Simulation summary

Ba2In5Al3 (P-4m2) (at p = 1.5 GPa) was studied in mTASK (remark: doubtful), where its near-Fermi-level density of states (DOS, window half-width ≈ 0.2 eV) equals 0.215 states/eV per atom.

In the lab, unstrained TiGe2 (Fddd) shows a volume of 15.97 Å³/atom (diffraction). C54 titanium digermanide (+2% strain applied along the [100] axis) was studied in r²SCAN+rVV10, where its V/N equals 16 Å³ per atom.